Calculated properties

GGA-PBEsol predicts that alpha-BiFeO$_3$ (at 7.5 GPa) has a lowest optical phonon at the zone centre (negative if imaginary) of 103.0 cm⁻¹.
vdW-DF-C09 gives orthorhombic RhCuAl$_4$ (space group Cmmm) (at 5 GPa) a density of states within about 0.2 eV of the Fermi level of 0.390 states/eV per atom.
CHGNet 0.3.0 (machine-learned potential) gives TaV2MoO6 (space group R3) (-0.5% uniaxial strain along [0001]) (remark: doubtful: it relaxed to a cell whose proportions differ from the given one's by over 8%) an energy relative to the unstrained cell of 0.059 meV/atom and a uniaxial stress, positive in tension of -0.320 GPa.
GGA-PBEsol predicts that monoclinic PtCo$_3$Ge$_2$Si$_2$ (space group Pm) (+2% uniaxial strain along [001]) has a computed band gap of 0.0 eV.
PET-OMAD-S (machine-learned potential) gives Hg4SSe3 (space group P3m1) (+2.4% biaxial strain in the (0001) plane, other dimensions held) an energy relative to the unstrained cell of 11.02 meV/atom and a mean in-plane stress, positive in tension of 2.484 GPa.
PET-OMat-S (machine-learned potential) predicts that Hf3VB4 (space group Pm) has an energy of formation of -0.7 eV per atom.
PBEsol0 gives ordered InTe0.25Se0.25S0.5 (space group P3m1, no. 156) a computed band gap of 1.1 eV.
PET-OMat-S (machine-learned potential) gives cubic Sc$_3$MoN (space group Pm$\bar{3}$m) a lowest optical phonon at the zone centre (negative if imaginary) of 125.8 cm⁻¹.
DFT-LDA gives monoclinic GaAlO$_3$ (space group Cm) (remark: doubtful: it includes the strain energy of another functional's geometry) an energy of formation of -2.8 eV per atom.
PET-MAD-S 1.6 (machine-learned potential) predicts that rhombohedral MgHgZn$_3$S$_5$ (space group R3m) has a bulk modulus of 66 GPa.
PBE+U gives orthorhombic Eu$_2$Pt$_9$Ga (space group Cmmm) a lattice constant a of 5.531 Å, a lattice constant b of 9.284 Å and a lattice constant c of 8.825 Å.
r2SCAN meta-GGA gives monoclinic W$_2$MoHfSi$_5$ (space group Cm) a mean distance from the Hf site to its 10 nearest neighbours of 2.765 Å.
r2SCAN meta-GGA gives LuOCl (space group P4/nmm) (remark: doubtful: it relaxed to a cell whose proportions differ from the given one's by over 8%) a volume of 17 Å³ per atom.
DFT-LDA gives γ-CsPbCl$_3$ a computed smallest direct gap of 3.251 eV.
PBE+D3 predicts that tetragonal ordered AgCl$_{0.5}$Br$_{0.5}$ (space group P4/nmm) (remark: without LO-TO splitting) has a top optical phonon of 189 cm⁻¹.
HSE06@PBE predicts that HfZrO4 (space group Pc) (+0.75% uniaxial strain along [001]) has a computed smallest direct gap of 5.777 eV.
GGA-PBE gives orthorhombic BiSeCl (space group Pnma) (at 4.5 GPa) a lowest optical phonon at the zone centre (negative if imaginary) of 30.08 cm⁻¹, a mean electronic relative permittivity of 9.659 and a long-wavelength refractive index (mean over directions) of 3.108.
GGA-PBEsol predicts that tetragonal KFe$_2$BiAs (space group I4mm) (+1.5% biaxial strain in the (100) plane) has a lattice constant c of 17.01 Å, a density of 6.788 g/cm³, a mean distance to the nearest neighbour of 2.609 Å, a shortest distance from Fe to its first shell of neighbours of 2.365 Å, a longest distance from Fe to its first shell of neighbours of 2.689 Å and a strain normal to the (100) plane of -3.203 %.
Measurements on GeO2 (P42/mnm) find a volume of 9.23 Å³/atom (diffraction). MACE-MPA-0 (machine-learned potential) gives α-cristobalite GeO2 (space group P41212) a volume of 16 Å³ per atom.
GGA-PBE predicts that rhombohedral LiNiPO$_4$ (space group R$\bar{3}$) has a lattice constant a of 4.830 Å, a lattice constant c of 23.45 Å, a density of 3.378 g/cm³ and a mean distance to the nearest neighbour of 1.664 Å.
GGA-PBE predicts that V5SiBi2 (space group I4/mcm) has a net moment of 0.0 μB per atom.
PET-MAD-S 1.6 (machine-learned potential) predicts that tetragonal GeGa$_2$Te$_4$ (space group I$\bar{4}$m2) has a volume of 28 Å³ per atom.
MACE-MPA-0 (machine-learned potential) predicts that monoclinic Ge$_2$Sb$_2$SeTe$_4$ (space group Cm) has an energy of formation of -0.1 eV per atom.
r2SCAN meta-GGA predicts that NiAs-type CrSb (space group P6$_3$/mmc) (started as Pnma) has a net moment of 1.5 μB per atom.